Simulation summary

cubic ZrPt7 (Fm-3m) was studied in GFN1-xTB (tight binding), where its lowest zone-center optical phonon frequency (negative if imaginary) equals 64.39 cm⁻¹. Within PBEsol+DMFT, cubic PdTl2Cl6 (Fm-3m) is found to have a largest paramagnetic-state d-shell local moment at long times of 0.030 μ_B and a largest instantaneous d-shell magnetic moment of 1.067 μ_B. Within DFT-r2SCAN, monoclinic CsKH2S2 (Pm) (under biaxial strain of -1% in the (100) plane) is found to have an a of 4.602 Å, a lattice parameter b of 5.288 Å, a lattice parameter c of 6.938 Å, a density ρ of 2.398 g/cm^3, a mean distance to the closest neighbouring atom of 1.909 Å and a minimum first-shell coordination distance d_min of S of 1.344 Å. rhombohedral ScRhZnCd3 (R3m) was studied in SCAN (remark: doubtful: it includes the strain energy of another functional's geometry), where its ΔH_f equals -0.2 eV/atom. wurtzite InAs (P6_3mc) (under biaxial strain of -3% in the (0001) plane) was studied in r2SCAN+D4, where its mean atomic volume equals 27 Å³ per atom. In the lab, unstrained InAs (F-43m) shows a volume of 27.79 Å³/atom (diffraction). Within DFT-r2SCAN, tetragonal AlBF4 (I-42m) is found to have a calculated minimum direct band gap of 4.111 eV. Within WC, fcc Cu (+5.4% shear, axes [001] and [110]) is found to have an electronic density of states near the Fermi level (within about 0.2 eV) of 0.299 states/eV per atom, a Fermi velocity averaged over the Fermi surface of 10.87 10⁵ m/s, a polarization-averaged intraband plasma energy of 9.087 eV and a direction-averaged ρλ of 6.528 10⁻¹⁶ Ω m². Experimentally, unstrained Cu (Fm-3m) has a plasma energy of 9.04 eV (unscreened Drude value). Within DFT-r2SCAN, orthorhombic YScGe2 (Amm2) is found to have an a of 3.868 Å, a lattice parameter b of 4.161 Å, a lattice parameter c of 10.43 Å, a density ρ of 5.523 g/cm^3 and a mean distance to the closest neighbouring atom of 2.758 Å.